DFT results

With GFN1-xTB (tight binding), we obtain for ordered Ga0.8Al0.2N in I-4m2, No. 119 (-1.5% biaxial strain in the (100) plane) an E(ε) − E(0) of 3.653 meV/atom and an average in-plane stress (tensile positive) of -3.107 GPa.
Calculations on ordered Sn0.25Si0.75C in P-43m, No. 215 (+0.5% biaxial strain in the (111) plane) with GFN1-xTB (tight binding) yield a volume per atom of 12 Å³/atom.
With r²SCAN0, we obtain for Ba2ZrTiO6 in P4mm, No. 99 a computed energy band gap of 5.0 eV. Measurements on Ba2ZrTiO6 (alloy, Pm-3m) find a band gap of 3.3 eV (diffuse reflectance).
With GGA-PBE, we obtain for LiScBi2O7 in C2, No. 5 an incompressibility of 79 GPa.
Calculations on S3Cl2 in P21/c with SevenNet-l3i5+D3(BJ) (machine-learned potential) yield a lowest q = 0 optical phonon frequency ν_opt (minus sign if imaginary) of 41.53 cm-1.
With PBE+D3(BJ), we obtain for HfNbPtSe6 in P3m1, No. 156 a DOS within ~0.2 eV of EF of 0.342 states/eV per atom.
With HSE, we obtain for a sheet of BiCl3 (+1.6% uniaxial strain in its plane, at right angles to a shortest lattice vector, other dimensions held) a valence band maximum below the vacuum level of 8.5 eV.
With revTPSS, we obtain for ordered Ga0.5Al0.5N in P3m1, No. 156 (+1% biaxial strain in the (0001) plane, other dimensions held) (remark: doubtful: it includes the strain energy of another functional's geometry) an E(ε) − E(0) of 0.479 meV/atom.
With GGA-PBE, we obtain for Co2AgSn in Fm-3m (remark: not the ground state) a volume per atom of 15 Å³/atom.
Calculations on GeTaCSn in Pmm2, No. 25 with GGA-PBE yield a volume per atom of 20 Å³/atom.
Calculations on Sr3HfTi2O9 in P4/mmm (+2.4% uniaxial strain along [001]) with GGA-PBE yield an electron band mass of 0.62 m₀.
Calculations on BeCe2As2Te in P-6m2 (at 3 GPa) with RPBE+D3 (remark: doubtful) yield a DOS within ~0.2 eV of EF of 1.876 states/eV per atom and a spin polarization near the Fermi level of 95.69 %.
With GGA-PBEsol, we obtain for YScInN3 in P3m1 a GH of 105.5 GPa, a Hill Young's modulus EH of 265.8 GPa, an elastic stiffness c11 of 353.4 GPa, an elastic stiffness c12 of 112.2 GPa and an elastic stiffness c13 of 97.48 GPa.
With GGA-PBEsol, we obtain for Ga5AlP6 in P3m1, No. 156 (+2.25% shear strain between [0001] and [1-100]) (remark: doubtful: the result may have an error that comes from the set-up or the analysis) a hole eff. mass (directional harmonic avg.) of 0.251 m₀.
With GGA-PBE, we obtain for LiFeF4 in I41/amd (remark: not the ground state) a maximum local spin moment of 3.795 Bohr magnetons.
Calculations on Cu2ZrP2 in P-3m1 (+2.4% uniaxial strain along [0001], other dimensions held) with GGA-PBEsol yield a computed energy band gap of 0.0 eV.
With GGA-PBEsol, we obtain for tungsten trisulphide (WS3) in Pm-3m, No. 221 a volume per atom of 25 Å³/atom.
Calculations on Cs4BiTaF12 in P-3m1, No. 164 (-3% uniaxial strain along [1-100]) with GGA-PBE yield a length of lattice vector a of 6.584 Å, a density ρ of 4.529 g cm⁻³, an average nearest-neighbour interatomic distance of 2.295 Å, a minimum distance from Cs to its nearest neighbors of 2.834 Å, a longest Cs bond length in the first coordination shell of 3.391 Å and a mean strain normal to the load axis of 1.011 %.
Calculations on Hg2AuBi in F-43m, No. 216 with GGA-PBE yield a DOS within ~0.2 eV of EF of 0.548 states/eV per atom and an average Fermi velocity of 7.693 10⁵ m/s.
With GGA-PBE, we obtain for Pb2SnTiO6 in P4mm, No. 99 a lowest q = 0 optical phonon frequency ν_opt (minus sign if imaginary) of 30.36 cm-1, an average ε∞ of 5.923, an orientationally averaged refractive index in the long-wavelength limit of 2.434 and a double refraction (ne − no) of -0.103.
With PBE0@PBE, we obtain for Y8O8STe3 in P4/mmm, No. 123 (at 4 GPa) a computed energy band gap of 2.7 eV.
Calculations on HfTi3O8 in P2/m (+2.4% biaxial strain in the (001) plane) with PET-MAD-S 1.6 (machine-learned potential) yield an E(ε) − E(0) of 12.41 meV/atom and an average in-plane stress (tensile positive) of 7.638 GPa.
Calculations on scandium niobate (ScNbO4) in P-4m2, No. 115 (at 4 GPa) with GGA-PBE yield a volume per atom of 11 Å³/atom.
Calculations on VNbC2 in P-6m2 (-3% biaxial strain in the (0001) plane, other dimensions held) with GGA-PBE yield a DOS within ~0.2 eV of EF of 0.540 states/eV per atom, an average Fermi velocity of 3.839 10⁵ m/s, an E(ε) − E(0) of 41.36 meV/atom and an average in-plane stress (tensile positive) of -23.16 GPa.
Calculations on Ir2PtPdSi4 in Pm (+1.6% biaxial strain in the (001) plane) with optB86b-vdW yield a DOS within ~0.2 eV of EF of 0.169 states/eV per atom.
With GGA-PBEsol, we obtain for O3-type sodium cobalt oxide (+3% uniaxial strain along [1-100]) (remark: doubtful) an εs of 11.
With SevenNet-l3i5 (machine-learned potential), we obtain for GaInBN3 in P3m1, No. 156 a lowest q = 0 optical phonon frequency ν_opt (minus sign if imaginary) of -254.8 cm-1.
With PBE+U, we obtain for DyNiO3 in Pnma a length of lattice vector a of 5.606 Å, a b of 7.486 Å and a c of 5.215 Å.
With GGA-PBEsol, we obtain for HgSn4S5 in I4/mmm, No. 139 (on the lattice of PbSn4S5) a DOS within ~0.2 eV of EF of 0.241 states/eV per atom.
Calculations on La2CuAl in P4/mmm, No. 123 (-1.5% uniaxial strain along [001], other dimensions held) with GGA-PBE yield an average nearest-neighbour interatomic distance of 3.197 Å, a minimum distance from La to its nearest neighbors of 3.177 Å and a longest La bond length in the first coordination shell of 3.947 Å.
Calculations on Cs2YAsSe in P-6m2, No. 187 with SevenNet-l3i5+D3(BJ) (machine-learned potential) (remark: without LO-TO splitting) yield a maximum zone-center phonon frequency (no LO-TO splitting) of 230 cm-1.
With GGA-PBE, we obtain for cubic PTO a ΔEf of -2.3 eV atom⁻¹. Measurements on PbTiO3 (P4mm) find a formation enthalpy of -1191 kJ/mol, or -2.468 eV/atom (single crystal, 298 K, Knudsen effusion mass spectrometry with DSC heat capacities).